Ge3Sn in P63mc, hexagonal, -1% (0001) biaxial strain by DFT-PBEsol => volume 25.3 Å³/atom
Cu2Pb2Th in P4/nmm, tetragonal by DFT-r2SCAN => volume 22.2 Å³/atom
chalcopyrite AGS by DFT-r2SCAN => structural energy difference relative to the Pmn21 form -108.9 meV/atom
In5PSb4 in R3m, -2.25% uniaxial strain along [0001] by DFT-PBE => mean transverse normal strain 0.547 %
hexagonal boron nitride, at 4.5 GPa by GLLB-SC => theoretical minimum direct band gap 5.862 eV; vs experimental value: BN (hexagonal (h-BN), P63/mmc): smallest direct gap = 6.4 eV (film, 300 K, photocurrent spectroscopy)
PbTiO2Se in P4/mmm by LAK => theoretical minimum direct band gap 0.236 eV
zinc-blende gallium antimonide, uniaxial strain ∥ [111]: -3% by DFT-PBEsol => strain-induced change in total energy 7.551 meV/atom, axial stress under uniaxial loading (tensile positive) -2.780 GPa
BiCu in P63/mmc, hexagonal, uniaxial strain ∥ [1-100]: +1.2% by PET-MAD-S 1.6 (machine-learned potential) => strain-induced change in total energy 0.694 meV/atom, axial stress under uniaxial loading (tensile positive) 0.879 GPa
GeSi in Cm, monoclinic, -1.6% (010) biaxial strain by Tersoff (force field) => strain-induced change in total energy 6.543 meV/atom, direction-averaged in-plane stress σ_ip (positive for tension) -3.166 GPa
Al4P3Sb in P-43m, cubic by MACE-MPA-0+D3(BJ) (machine-learned potential) => volume 22.0 Å³/atom
iron in Fm-3m, cubic, moments aligned ferromagnetically by DFT-PBE => theoretical electronic band gap 0.00 eV; vs experimental value: Fe (Im-3m): band gap = 0 eV (a metal, no gap)
NiAs-type iron monotelluride, under uniaxial strain of +1% in the [0001] direction, other dimensions fixed by DFT (LDA) => density of states within about 0.2 eV of the Fermi energy 1.030 states/eV per atom, mean magnitude of the group velocity on the Fermi surface 2.736 10⁵ m/s, spin polarization near the Fermi level -40.45 %, largest on-site spin moment 2.083 μ_B; vs experimental value: unstrained FeTe (P4/nmm): ordered moment = 2 μB (for Fe, approximate value, slight excess Fe, neutron diffraction)
CdIn2Se4 in I-42m, +2.4% biaxial strain in the (001) plane by TPSS => theoretical minimum direct band gap 0.863 eV; vs experimental value: unstrained CdIn2Se4 (β): smallest direct gap = 1.49 eV (300 K, unpolarized, absorption)
AlNb6P in Pm-3, cubic by DFT-PBE => density of states within about 0.2 eV of the Fermi energy 1.099 states/eV per atom
InGa3Al2N6 in Cm, -0.75% biaxial strain in the (001) plane by SevenNet-0 (machine-learned potential) => strain-induced change in total energy 1.612 meV/atom, direction-averaged in-plane stress σ_ip (positive for tension) -2.889 GPa
zinc tungstate in F-43m, cubic by MACE-MPA-0+D3(BJ) (machine-learned potential) => Voigt–Reuss–Hill shear modulus 7.64 GPa, aggregate Young's modulus Y (VRH) 22.00 GPa, elastic modulus C11 66.42 GPa, elastic modulus C12 57.80 GPa, elastic modulus C44 11.22 GPa, ν (Hill average) 0.440
LaB6 in Pm-3m by DFT (LDA) => density of states within about 0.2 eV of the Fermi energy 0.128 states/eV per atom
cubic potassium silicofluoride, +1% (001) biaxial strain by DFT-PBE => volume 16.0 Å³/atom; vs experimental value: unstrained K2SiF6 (Fm-3m): volume = 14.99 Å³/atom (diffraction)
MnCoFe6 in R-3m by MACE-MPA-0 (machine-learned potential) => lowest zone-center optical phonon frequency (negative if imaginary) 145.9 cm⁻¹
MgO4Zn3 in Cm, monoclinic, uniaxial strain ∥ [001]: -0.5% by DFT-PBE => m_e* 0.21 mₑ
NbPtS4 in P2/m, monoclinic, in the VPtS4 lattice by PBE+D3(BJ) => density of states within about 0.2 eV of the Fermi energy 0.627 states/eV per atom
Hf2Se6Ti in P-3m1, trigonal, +1.6% (11-20) biaxial strain by PBE+D3(BJ) => unit-cell edge length a 3.685 Å, lattice parameter c 18.24 Å, volumetric mass density 6.873 g/cm^3, nearest-neighbor distance averaged over all atoms 2.630 Å, minimum first-shell distance around Se 2.580 Å, longest Se–X distance (X = first-shell neighbor) 2.668 Å
As2K2Ni in Cmcm, orthorhombic, -1.2% (100) biaxial strain by DFT (LDA) => longest K–X distance (X = first-shell neighbor) 3.845 Å, strain perpendicular to the (100) plane 1.187 %
MoNbSe2Te2 in P-6m2, hexagonal, -2% (0001) biaxial strain by rev-vdW-DF2 => volume 22.8 Å³/atom
HfO2 in P42/nmc, -2.4% biaxial strain in the (001) plane by HSE06@PBE => theoretical minimum direct band gap 6.579 eV; vs experimental value: unstrained HfO2 (phase not stated): smallest direct gap = 5.9 eV
InN6Y5 in C2/m, monoclinic by PET-OMat-S (machine-learned potential) => incompressibility 149 GPa
Ba4FeNiO8 in Pc, +0.75% biaxial strain in the (001) plane by HSEsol => largest on-site spin moment 2.955 μ_B
tetragonal pentamolybdenum trisilicide by DFT-r2SCAN => theoretical electronic band gap 0.00 eV; vs experimental value: band gap = 0 eV (metallic, no gap)
sodalite-type magnesia, under biaxial strain of -3% in the (001) plane, other dimensions fixed by DFT-PBE => static dielectric constant 4.5; vs experimental value: unstrained MgO (phase not stated): static permittivity = 9.65 (298 K, at 100 Hz)
AlGaO6Sc2 in R3, rhombohedral by DFT-HSE06 => theoretical minimum direct band gap 6.208 eV
C8PbSi7 in P3m1, trigonal, uniaxial strain ∥ [0001]: -1% by MACE-MPA-0 (machine-learned potential) => strain-induced change in total energy 1.451 meV/atom, axial stress under uniaxial loading (tensile positive) -4.112 GPa
BaCuRuAs2 in I-4m2, +2% uniaxial strain along [001] by DFT-r2SCAN => density of states within about 0.2 eV of the Fermi energy 0.692 states/eV per atom, strain-induced change in total energy 1.451 meV/atom, axial stress under uniaxial loading (tensile positive) 1.062 GPa